formula, space group, case, expt., method, remark, result
monoclinic Al2GeSiO7, Cm, "(010)-oriented surface, 11.8 Å film", -, DFT (PBEsol), -, EA 4.23 eV
hexagonal SrGaAl, P-6m2, "(11-20)-oriented surface, 4.4 Å film", -, PET-MAD-S 1.6 (machine-learned potential), -, E_surf 0.95 J/m2
tetragonal GeSe2, I-42d, "neutral Ge monovacancy (VGe), 24-atom cell", undoped GeSe2 (P21/c): band gap 2.74 eV (at an unstated temperature), vdW-DF-cx, -, calculated largest gap near EF 1.275 eV; calculated energy of the lowest unoccupied state relative to the highest occupied state 1.275 eV
InGaAl4N6, Cm, "neutral N vacancy (site 3 of 6), 36-atom cell, from the pure elements", -, PET-OMat-S (machine-learned potential), -, E_f 3.94 eV
orthorhombic SnGeSi4, Imm2, -, -, DFT (PBEsol), -, formation energy per atom 0.09 eV per atom
monoclinic GeSiN2O, Cm, "neutral Si-on-Ge antisite (SiGe), 30-atom cell", -, HSE06@PBE, -, calculated largest gap near EF 5.255 eV; calculated energy of the lowest unoccupied state relative to the highest occupied state 5.255 eV
cubic SrTiO3, Pm-3m, "Ag substituting for Sr, 1 in 8", -, DFT (PBE), -, ΔE_sub 7.51 eV
orthorhombic K2ZrO3, Pnma, "Ba substituting for K (BaK), 1 in 8", -, SCAN, -, calculated largest gap near EF 4.075 eV; calculated energy of the lowest unoccupied state relative to the highest occupied state 0.000 eV
monoclinic Sb2S3, C2/m, -, "Sb2S3 (Pnma): smallest direct gap 1.72 eV (single crystal, optical absorption)", PBEsol+D3(BJ), -, calculated minimum vertical band gap 0.775 eV
tetragonal ordered Hf0.75Zr0.25O2, P-4m2, "neutral Zr self-interstitial (Zr_i), 48-atom cell", -, DFT (r2SCAN), -, maximum atomic displacement in the host lattice 0.207 Å
orthorhombic Hf2W3Ti3Si8, Pmm2, -, -, PET-MAD-S 1.6 (machine-learned potential), doubtful: it relaxed to a cell whose proportions differ from the given one's by over 8%, formation energy per atom -0.28 eV per atom
Zr3NbW2N6, Cm, -, -, DFT (r2SCAN), -, formation energy per atom -1.10 eV per atom
rhombohedral Zr4C3N, R-3m, "(11-20)-oriented surface, 5.0 Å film", -, DFT (LDA), -, WF 3.76 eV
rhombohedral CsKPtCl3Br3, R3m, "(11-20)-oriented surface, 15.0 Å film", -, DFT (PBE), -, EA 4.96 eV
rhombohedral GeSb2SeTe3, R3m, -, -, r²SCAN+rVV10, -, directional harmonic mean hole mass ⟨1/mh*⟩⁻¹ 0.093 m0
monoclinic ordered InP0.5As0.5, Pm, "neutral As-on-In antisite (AsIn) (site 6 of 6), 24-atom cell, from the pure elements", -, DFT (PBE), doubtful: it includes the strain energy of another functional's geometry, E_f 1.57 eV
RbC8, P6/mmm, "(10-10) surface, 17.1 Å film", -, DFT (PBE), -, WF 2.54 eV
rhombohedral FeNiHf2O6, R3, -, -, DFT (PBEsol), -, largest on-site spin moment 3.663 Bohr magnetons
monoclinic HfO2, P21/c, -, "band gap 6.0 eV (monoclinic, approximate)", HSE06@PBE, -, calculated band-gap energy 5.83 eV
trigonal AuCuSnBi, P3m1, "(11-20)-oriented surface, 8.9 Å film", -, DFT (r2SCAN), -, WF 4.46 eV
MgZnSiO4, Imma, "neutral Zn vacancy, 28-atom cell", -, DFT (PBEsol), -, total spin magnetic moment of the cell 1.923 Bohr magnetons; largest on-site spin moment 0.195 Bohr magnetons
monoclinic Li5PCl2, P2/m, "neutral Li monovacancy (VLi) (site 3 of 5), 32-atom cell, from the pure elements", -, r²SCAN+D4, doubtful: it includes the strain energy of another functional's geometry, E_f 1.98 eV
tetragonal SnSiTe, P4/nmm, "sheet, 1 layer", -, DFT (LDA), -, WF 5.20 eV
B2 CoSi, -, -, -, DFT (PBEsol), -, mean atomic volume 10.5 Å³/atom